- RuIr2Te6 (space group C2/m, #12): r2SCAN bulk modulus B 96 GPa
- Au2SbS2 (space group C2/m, #12): r2SCAN bulk modulus B 24 GPa
- RbO3 (space group P2_1/c, #14): r2SCAN bulk modulus B 19 GPa
- Hf4PdAg (space group P4/mmm, #123): r2SCAN bulk modulus B 131 GPa
- CaFe3O5 (space group Cmcm, #63): r2SCAN+U bulk modulus B 170 GPa
- Si2(CN2)N2 (space group Pba2): r2SCAN+rVV10 bulk modulus B 63 GPa
- Gd2In5 (space group Cmmm, #65): r2SCAN bulk modulus B 59 GPa
- La4P3Se (space group Cmmm): r2SCAN bulk modulus B 76 GPa
- Y5Bi4Te (space group I4/m): r2SCAN+rVV10 bulk modulus B 62 GPa
- ScOs3B2 (space group P6/mmm): r2SCAN bulk modulus B 285 GPa
- Zr4BN3 (space group R-3m, #166): r2SCAN bulk modulus B 231 GPa
- Sr2MnAs2 (space group Ibam): r2SCAN+rVV10 bulk modulus B 50 GPa
- Na2Sr6Ir (space group Fm-3m, #225): r2SCAN bulk modulus B 13 GPa
- Ba8Ta7O24 (space group P3m1): r2SCAN bulk modulus B 130 GPa
- TmCu2Ge2 (space group I4/mmm, #139): r2SCAN+rVV10 bulk modulus B 119 GPa
- Gd3Sb5O12 (space group I-43m, #217): r2SCAN bulk modulus B 68 GPa
- ThFe4Co (space group P-6m2): r2SCAN bulk modulus B 136 GPa
- TaVC (space group P2/m, #10): r2SCAN+rVV10 bulk modulus B 254 GPa
- orthorhombic SrCuO2: r2SCAN bulk modulus B 101 GPa
- Ca3Ga2P4 (space group C2/c, #15): r2SCAN bulk modulus B 61 GPa
- Ta5N6 (space group P63/mcm): PBEsol bulk modulus B 313 GPa [measured: bulk modulus 287 GPa (powder, synchrotron XRD in a diamond anvil cell to 41 GPa)]
- Pb3CrO6 (space group P21/m): r2SCAN+U bulk modulus B 40 GPa
- pyrochlore La2Ti2O7 (space group Fd-3m): r2SCAN bulk modulus B 189 GPa
- Lu3Sc (space group P6_3/mmc, #194): PBEsol bulk modulus B 51 GPa